Computed values

Q: What does vdW-DF give for BiAlCl₆ in P312, trigonal?
A: The lowest q = 0 optical phonon frequency ν_opt (minus sign if imaginary) is 28.57 cm⁻¹.

Task: estimate the rVV10 result for Zr2VS2Se4 in P3m1.
Answer: density of states within about 0.2 eV of the Fermi energy 0.384 states/eV per atom, electron spin polarization in an energy window around EF 75.56 % and maximum local spin moment 1.284 Bohr magnetons

Task: estimate the AM05 result for CdCaGe in P4/nmm, tetragonal.
Answer: density of states within about 0.2 eV of the Fermi energy 0.219 states/eV per atom

Q: What does PET-OMat-S+D3(BJ) (machine-learned potential) give for AlLiC in F4̄3m, cubic?
A: The longitudinal sound velocity vl (polycrystalline) is 10.96 km/s, the polycrystalline shear wave velocity is 7.115 km/s and the Debye characteristic temperature from elastic data is 1096 K.

Task: estimate the DFT-PBEsol result for Nb₂MoHfGe₂ in I4mm, tetragonal (remark: without LO-TO splitting).
Answer: highest-frequency Γ mode without LO–TO splitting 308 cm⁻¹

Task: estimate the PET-OMAD-S (machine-learned potential) result for Ga₂Lu₂P₂SbAs in P2, monoclinic.
Answer: heat of formation -0.49 eV atom⁻¹

Q: What does PET-OMat-S (machine-learned potential) give for NiMn₂Cr in P4/mmm, tetragonal (+0.75% uniaxial strain along [100])?
A: The lowest q = 0 optical phonon frequency ν_opt (minus sign if imaginary) is 163.4 cm⁻¹.

Task: estimate the DFT-HSE06 result for Pb2SiGe3 in Cm (at 6 GPa).
Answer: density of states within about 0.2 eV of the Fermi energy 0.014 states/eV per atom

Task: estimate the DFT-r2SCAN result for SnSiGe₂ in Pm, monoclinic (+2% uniaxial strain along [010]).
Answer: lowest q = 0 optical phonon frequency ν_opt (minus sign if imaginary) 51.19 cm⁻¹

Task: estimate the DFT-r2SCAN result for Ag₅Ba₂SbSe₅S in Cm, monoclinic.
Answer: ⟨dNN⟩ (Sb site, 6-fold coordination) 2.896 angstrom

Task: estimate the HSE12 result for K₃BrI₂ in P3̄m1, trigonal.
Answer: V/N 42.4 A^3/atom

Q: What does DFT-HSE06 give for Ir2Al2Ge in P-3m1?
A: The heat of formation is -0.72 eV atom⁻¹.

Task: estimate the Stillinger-Weber (force field) result for Zn₄CdSe₂Te₃ in R3m, rhombohedral.
Answer: arithmetic mean of the Voigt and Reuss shear moduli 26.87 GPa, Young's modulus (Voigt–Reuss–Hill average) 70.38 GPa, second-order elastic constant C11 99.18 GPa, second-order elastic constant C12 44.35 GPa, second-order elastic constant C13 40.72 GPa and second-order elastic constant C33 104.7 GPa

Task: estimate the CAM-B3LYP result for wurtsalt ZnZrN2 in P3m1.
Answer: computed band-gap energy 6.16 eV

When TlCuSe2 (I-42d) is measured, the formation enthalpy is -97.91 kJ/mol, or -0.2537 eV/atom (298 K, EMF with Cu4RbCl3I2 solid electrolyte).
Task: estimate the DFT (LDA) result for TlCuSe₂ in P4̄m2, tetragonal.
Answer: heat of formation -0.20 eV atom⁻¹

Experimentally, PtSi (B31, Pnma) has a band gap of 0 eV (a metal, no gap).
Task: estimate the HSE12s result for platinum silicide in P4/nmm, tetragonal.
Answer: computed band-gap energy 0.00 eV

Q: What does DFT-r2SCAN give for In₂AlYN₄ in P4̄2m, tetragonal?
A: The V/N is 14.7 A^3/atom.

Task: estimate the DFT-HSE06 result for Mg₄TeSe₃ in Pm3̄m, cubic (-1% biaxial strain in the (111) plane).
Answer: V/N 21.6 A^3/atom

Q: What does DFT-r2SCAN give for Ta2CB in P-6m2?
A: The V/N is 13.7 A^3/atom.

Q: What does MACE-MPA-0 (machine-learned potential) give for Y2ScCu3O6 in C2/m?
A: The heat of formation is -2.49 eV atom⁻¹.

Task: estimate the DFT-PBEsol result for Hg₃ZnTeSe₃ in Cm, monoclinic.
Answer: arithmetic mean of the Voigt and Reuss shear moduli 16.65 GPa, Young's modulus (Voigt–Reuss–Hill average) 45.06 GPa, ν_VRH 0.353, longitudinal sound velocity vl (polycrystalline) 3.118 km/s, polycrystalline shear wave velocity 1.485 km/s and Debye characteristic temperature from elastic data 163.1 K

Task: estimate the DFT-PBEsol result for TaTiSi in P4/nmm, tetragonal.
Answer: computed band-gap energy 0.00 eV

Task: estimate the DFT-PBEsol result for defect stannite zinc gallium selenide.
Answer: V/N 23.4 A^3/atom

Q: What does PET-OMat-S (machine-learned potential) give for Al₂In₄As₃P₃ in P3m1, trigonal?
A: The bulk modulus B0 is 58 GPa.